Calculated properties

formula & space group & case & theory & remark & result & measured \\
\hline
AlNaRb$_{2}$H$_{6}$ & Fm-3m, #225 & - & PBEsol+D3(BJ) & - & theoretical widest gap near the Fermi level 2.073 eV; theoretical gap between filled and empty levels 2.073 eV & - \\
CsCl-type PdSc & - & O$_\text{i}^{0}$, simulation box of 32 atoms & r²SCAN & - & density of states within about 0.4 eV of the Fermi level 0.623 states/eV per atom & - \\
CuCN$_{2}$ & Cmcm, #63 & - & PBEsol+DMFT & - & theoretical band gap 0.00 eV & - \\
Sc6InAl5 & Immm & neutral In-on-Al antisite (site 1 of 3), 24-atom cell, from the pure elements & mBEEF & doubtful: it includes the strain energy of another functional's geometry & formation energy 0.02 eV & - \\
TiSiGe & Fdd2, #43 & (010) surface, 6.5-Å-thick slab & GGA-PBEsol & - & work function 4.02 eV & - \\
Pt$_{2}$HfScSr & I-4m2, #119 & (100) surface, 9.1-Å-thick slab & optB86b-vdW & doubtful: it includes the strain energy of another functional's geometry & surface energy 1.47 J/m2 & - \\
V$_{2}$Pb$_{3}$BaO$_{8}$ & Amm2, #38 & - & GGA-PBEsol & doubtful: the cell and its end members may not have kept one structure & energy of mixing from Ba2VO4 and Pb2VO4 in the I4/mmm structure -1.827 meV/atom & - \\
Zr4GaC3 & P63/mmc & neutral Ga-on-Zr antisite (6-fold site), 48-atom cell, from the pure elements & GGA-PBEsol & - & formation energy 5.41 eV & - \\
Nb$_{2}$YB$_{6}$ & - & (10-10) surface slab, t$_{film}$ ≈ 14 Å, surface ∥ parent {11-20}_hex, Ta replacing the outermost Nb & HISS & - & density of states within about 0.2 eV of the Fermi level 0.137 states/eV per atom & - \\
Ti$_{3}$AsSe$_{3}$ & P6$_{3}$/m, #176 & (10-10) surface, 8.5-Å-thick slab & HSE06 & - & theoretical band gap 0.00 eV & - \\
Ru$_{3}$Cu$_{2}$O$_{8}$ & C2/m, #12 & - & GGA-PBEsol & doubtful & shear modulus (Hill average) 50.91 GPa; Young's modulus (Hill average) 137.5 GPa; Poisson's ratio (Hill average) 0.350; longitudinal speed of sound in a polycrystal 5.730 km/s; transverse speed of sound in a polycrystal 2.749 km/s; elastic Debye temperature 419.1 K & - \\
ZnPt$_{4}$Hf$_{2}$Mg & R-3m, #166 & (10-10) surface, 3.9-Å-thick slab & r²SCAN & - & density of states within about 0.2 eV of the Fermi level 0.439 states/eV per atom & - \\
Al$_{3}$Rh$_{2}$Ti & - & (110) surface slab, film thickness ~8 Å, plane indexed on the ordered lattice, Cu replacing the outermost Al atoms & vdW-DF3-opt1 & - & theoretical band gap 0.00 eV & - \\
AlInN$_{2}$ & Pna2$_{1}$, #33 & (010) surface, 13.3-Å-thick slab & HSE06 & - & electron affinity 3.69 eV & - \\
Al$_{5}$InPAs$_{5}$ & P1, #1 & - & r²SCAN & - & lattice constant a 4.042 Å; lattice constant b 8.072 Å; lattice constant c 9.028 Å & - \\
NiV$_{8}$ & I4/mmm, #139 & v$_\text{V}^{0}$ (8-fold site), simulation box of 27 atoms & HSE06 & - & density of states within about 0.4 eV of the Fermi level 0.818 states/eV per atom & - \\
PbAg$_{2}$Br$_{4}$ & C2/m, #12 & (110) surface, 12.7-Å-thick slab & HSE03 & - & electron affinity 3.40 eV & - \\
Ni$_{4}$PdPt$_{4}$Fe$_{3}$ & Pm, #6 & V$_\text{Ni}^{0}$ (next to 4 Fe, 4 Ni, 2 Pd and 2 Pt), simulation box of 24 atoms & MS1 & - & density of states within about 0.4 eV of the Fermi level 0.623 states/eV per atom; spin polarisation near the Fermi level -42.44 %; net spin moment of the cell 29.43 μB; largest spin moment on one atom 3.326 μB & - \\
Ti$_{4}$O$_{5}$ & I4/m, #87 & - & MGGAC & - & density of states within about 0.4 eV of the Fermi level 0.481 states/eV per atom & - \\
AlCuBaSi$_{2}$ & I-4m2, #119 & (100) surface, 4.3-Å-thick slab & vdW-DF3-opt1 & - & density of states within about 0.2 eV of the Fermi level 0.531 states/eV per atom & - \\
Ba2WO5 & Pnma & Au substituting for W, 1 in 4 & HSE06 & - & theoretical widest gap near the Fermi level 2.439 eV; theoretical gap between filled and empty levels 0.020 eV; net spin moment of the cell 1 μB; largest spin moment on one atom 0.409 μB & undoped Ba2WO5 (Pnma): band gap = 3.9 eV (powder, UV-vis diffuse reflectance) \\
Be2CuGaSe4 & I-42m & - & PET-OMAD-S (machine-learned potential) & - & formation energy -0.61 eV/atom & - \\
RuWHfC & P-6m2, #187 & V$_\text{W}^{0}$, simulation box of 32 atoms & vdW-DF-C09 & - & density of states within about 0.4 eV of the Fermi level 0.591 states/eV per atom & - \\
Ti4Ag3AuZn8 & I4/mmm & - & r²SCAN & doubtful: it includes the strain energy of another functional's geometry & energy of mixing from TiAuZn2 and TiAgZn2 in the P4/mmm structure 14.58 meV/atom & - \\